{"formula": "Pb2ZrTiO8", "sg": "P2/c", "xc": "r²SCAN+rVV10", "modulus of rigidity (G) [GPa]": 62, "Young's modulus of elasticity [GPa]": 164}
{"formula": "trigonal SrCa2Al6C6", "sg": "P-31m", "xc": "HSE06 hybrid DFT", "theoretical smallest direct gap [eV]": 1.77}
{"formula": "omeiite (OsAs2)", "sg": "Pnnm", "xc": "r2SCAN meta-GGA", "average volume per atom [Å³ per atom]": 17.1, "lab value": "volume = 16.82 Å³/atom (diffraction)"}
{"formula": "rhombohedral CuBe3AlO5(01-18)", "sg": "R3m", "xc": "r2SCAN meta-GGA", "specific surface energy [J/m^2]": 1.62}
{"formula": "monoclinic CaNi8Zn15", "sg": "Cm", "xc": "r2SCAN meta-GGA", "magnetic moment [μB per atom]": 0.00}
{"formula": "trigonal SrAs2O6", "sg": "P-31m", "xc": "SCAN", "ρ_calc [g/cm^3]": 4.97}
{"formula": "cubic Ba2AlPaO6", "sg": "Fm-3m", "xc": "DFT (PBEsol)", "polaron-equation EST for holes [eV]": 0.31, "self-trapped hole level depth from the polaron equations [eV]": 0.83, "RMS radius of the self-trapped hole [Å]": 3.5, "max. atomic displacement around the STH [Å]": 0.06, "electron self-trapping energy EST (ab initio polaron equations) [eV]": 0.85, "depth of the self-localised electron level obtained by solving the polaron equations [eV]": 1.73}
{"formula": "orthorhombic NaSnI3", "sg": "Pnma", "xc": "HSE06 hybrid DFT", "theoretical smallest direct gap [eV]": 1.76, "theoretical Eg^SOC [eV]": 1.48, "ρ_calc [g/cm^3]": 4.37, "E_hull (compound itself excluded from the hull) [meV per atom]": 40}
{"formula": "ε1-Cu3Ge", "sg": "Pmmn", "case": "isolated Ca impurity", "xc": "r2SCAN meta-GGA", "E_sol(Ca_Ge) [eV]": 0.91, "heat of solution of calcium on the germanium sublattice at the solubility limit [eV]": 3.02, "volume change per Ca atom substituting for Ge [Å3]": 11.7, "Eb(Ca_Ge–vacancy) [eV]": 0.71}
{"formula": "tetragonal Na2Y2Hg3", "sg": "P4mm", "xc": "r²SCAN+rVV10", "compression modulus [GPa]": 26}
{"formula": "Ca3N2", "sg": "Ia-3", "xc": "r2SCAN meta-GGA", "modulus of rigidity (G) [GPa]": 36, "Young's modulus of elasticity [GPa]": 93}
{"formula": "orthorhombic LiNb2S4", "sg": "Pnnm", "xc": "r²SCAN+rVV10", "modulus of rigidity (G) [GPa]": 45, "Young's modulus of elasticity [GPa]": 110}
{"formula": "tetragonal Mn8Co13As8", "sg": "I-4m2", "case": "elements: metals", "xc": "r2SCAN meta-GGA", "formation energy of the most stable exchange antisite pair [eV]": 0.81}
{"formula": "TiGeF6", "sg": "R3", "case": "(10-11) surface", "xc": "r2SCAN meta-GGA", "remark": "perhaps lowered by a distortion", "specific surface energy [J/m^2]": 0.21}
{"formula": "trigonal ordered ZnTe0.25Se0.75", "sg": "P3m1", "xc": "r²SCAN+rVV10", "ρ_calc [g/cm^3]": 5.45, "E_hull (compound itself excluded from the hull) [meV per atom]": 28, "cohesive energy (E_coh) [eV/atom]": 2.89}
{"formula": "NbGa2", "sg": "I41/amd", "xc": "r2SCAN meta-GGA", "compression modulus [GPa]": 139}
{"formula": "monoclinic KLaMgTeO6", "sg": "Pc", "xc": "HSE06 hybrid DFT", "theoretical smallest direct gap [eV]": 4.55, "theoretical Eg^SOC [eV]": 4.53}
{"formula": "Mg10In2O13", "sg": "P-1", "case": "no spin", "xc": "r2SCAN meta-GGA", "theoretical smallest direct gap [eV]": 4.20}
{"formula": "FeSi-type RuSi", "sg": "P213", "xc": "r²SCANh", "average volume per atom [Å³ per atom]": 12.9}
{"formula": "BaCa3Os6Si6", "sg": "P4mm", "xc": "r2SCAN meta-GGA", "ρ_calc [g/cm^3]": 8.25, "E_hull (compound itself excluded from the hull) [meV per atom]": 16, "cohesive energy (E_coh) [eV/atom]": 5.85, "D(EF) [per eV per atom]": 0.50}
{"formula": "trigonal ordered K0.5Na0.5ZnP", "sg": "P-3m1", "xc": "the study of doping limits (r²SCAN+rVV10, against HSE06's band edges)", "lowest Fermi level attainable by p-type doping, referenced to the VBM [eV]": -0.77, "E_CBM − E_pin for n-type doping [eV]": -0.13}
{"formula": "Na3CuAgTlAs2", "sg": "P1", "xc": "r2SCAN meta-GGA", "ρ_calc [g/cm^3]": 5.42, "E_hull (compound itself excluded from the hull) [meV per atom]": 44, "cohesive energy (E_coh) [eV/atom]": 2.56, "D(EF) [per eV per atom]": 0.02}
{"formula": "cubic Dy3Ni6Al2", "sg": "Im-3m", "xc": "r2SCAN meta-GGA", "compression modulus [GPa]": 110}
{"formula": "cubic ScIr2Al", "sg": "Fm-3m", "xc": "r2SCAN meta-GGA", "modulus of rigidity (G) [GPa]": 121, "Young's modulus of elasticity [GPa]": 305}
{"formula": "orthorhombic Cd2TeO5(110)", "sg": "Cmcm", "xc": "r2SCAN meta-GGA", "specific surface energy [J/m^2]": 0.73}
{"formula": "cubic NaLi2Sb", "sg": "Fm-3m", "xc": "the study of doping limits (r²SCAN+rVV10, against HSE06's band edges)", "lowest Fermi level attainable by p-type doping, referenced to the VBM [eV]": -0.91, "E_CBM − E_pin for n-type doping [eV]": 0.18}
{"formula": "SrNb2O6", "sg": "Pbcn", "xc": "HSE06, of the electrons alone, at long wavelengths", "birefringence": 0.099, "optical index n": 1.988}
{"formula": "Hf2Zr2NbC4N", "sg": "C2/m", "xc": "r2SCAN meta-GGA", "ρ_calc [g/cm^3]": 9.41, "E_hull (compound itself excluded from the hull) [meV per atom]": 4, "cohesive energy (E_coh) [eV/atom]": 7.76, "D(EF) [per eV per atom]": 0.23}
{"formula": "tetragonal NiPb", "sg": "P4/nmm", "xc": "r2SCAN meta-GGA", "ρ_calc [g/cm^3]": 10.63, "E_hull (compound itself excluded from the hull) [meV per atom]": 47, "cohesive energy (E_coh) [eV/atom]": 3.69, "D(EF) [per eV per atom]": 0.84}
{"formula": "Th3Ni4Sb4", "sg": "I-42m", "xc": "r2SCAN meta-GGA", "formation enthalpy [eV/atom]": -0.67}
{"formula": "monoclinic Ca3ZnGe3", "sg": "C2/m", "xc": "r2SCAN meta-GGA", "compression modulus [GPa]": 54}
{"formula": "monoclinic Ni9OsPt2", "sg": "C2/m", "xc": "r2SCAN meta-GGA", "maximum local moment m_max [μB]": 0.88, "magnetization [T]": 0.62, "absolute DOS spin polarization at EF [%]": 34, "E(lowest non-FM order) − E(FM) [meV per magnetic atom]": 35.2}